DFT results

## GaSe (P21/c)
QSGW with the vertex results
vertex-corrected QSGW band gap: 2.37 eV
minimum vertical gap Eg,dir at the vertex-corrected QSGW level: 2.49 eV
expt.: GaSe (epsilon (2H) layered polytype, P-6m2): band gap 1.95 eV (optical absorption); GaSe (mixed γ-ε): smallest direct gap 2.13 eV (single crystal, 1.5 K, at zone centre, mixed γ-ε stacking, exciton series fit)

## magnesium scandium niobium oxide Mg₂ScNbO₆ (No. 146)
QSGW with the vertex results
vertex-corrected QSGW band gap: 7.03 eV
minimum vertical gap Eg,dir at the vertex-corrected QSGW level: 7.08 eV

## aluminum nitride AlN
QSGW with the vertex results
vertex-corrected QSGW band gap: 6.59 eV
minimum vertical gap Eg,dir at the vertex-corrected QSGW level: 6.59 eV
expt.: band gap 6.2 eV (2H, 300 K), band gap 6.0 eV (direct)

## tantalum iridium germanide TaIrGe (No. 216)
QSGW with the vertex results
vertex-corrected QSGW band gap: 1.38 eV
minimum vertical gap Eg,dir at the vertex-corrected QSGW level: 2.05 eV
expt.: band gap 1.64 eV (cubic half-Heusler (LiAlSi-type), ceramic, 300 K, UV-vis diffuse reflectance)